Simulation summary

According to GFN1-xTB (tight binding), Si₂CGe (R3m) (-3% uniaxial strain parallel to [0001]) has a calculated band gap of 0.00 eV.
At the LDA level, InCrO3 (R3c) (+2% biaxial strain in the (11-20) plane) shows a calculated band gap of 0.67 eV.
At the PBEsol level, YScTi2O7 (C2) shows a calculated band gap of 3.74 eV.
According to r2SCAN, the copper gallium tungsten oxide CuGaW₂O₈ (P2) has a calculated band gap of 0.69 eV.
According to LDA, NaYS2 (R-3m) has a calculated band gap of 2.01 eV. Experimentally, NaYS2 (R-3m) has a band gap of 4.01 eV (doped, band edge in photoluminescence excitation).
According to PBEsol, KScZr2O6 (Pmm2) (at 3 GPa) has a calculated band gap of 3.56 eV.
At the HSE06@PBE level, a sheet of PbBr2 (+1.2% biaxial strain in its plane) shows a calculated band gap of 3.49 eV.
At the PBE level, the yttrium indium aluminum nitride YInAlN₃ (P2₁) (under +3.6% shear between [100] and [010]) shows a calculated band gap of 1.93 eV.
At the HSE06 level, tetragonal BaTiO₃ (P4mm) shows a calculated band gap of 3.24 eV. When BaTiO3 (P4mm) is measured, the band gap is 3.26 eV (tetragonal, 298 K).
According to r2SCAN, the Au-Cu-Sn compound Au₃CuSn₄ (P2/m) (-0.8% equibiaxial strain in (010)) has a calculated band gap of 0.00 eV.
According to PBE0, Hf3SSe5 (P3m1) has a calculated band gap of 1.63 eV.
At the HSEsol level, the sodium bromide Na₂Br₃ (R-3c) shows a calculated band gap of 0.00 eV.
According to B3LYP, the indium gallium aluminum nitride In₂GaAlN₄ (R3m) has a calculated band gap of 1.80 eV.
At the WC level, Ge₃Si₃N₈ (Pm) shows a calculated band gap of 3.12 eV.
According to LDA, the titanium platinum sulfide TiPtS₄ (P2/m) has a calculated band gap of 0.16 eV.
At the LDA level, SnSSe (C2/m) (-1.5% uniaxial strain parallel to [010]) (remark: doubtful: the k-points may have missed a band edge, or a crossing of bands) shows a calculated band gap of 0.58 eV. As measured, SnSSe (alloy, P-3m1) has a band gap of 1.59 eV (nanostructure, diffuse reflectance).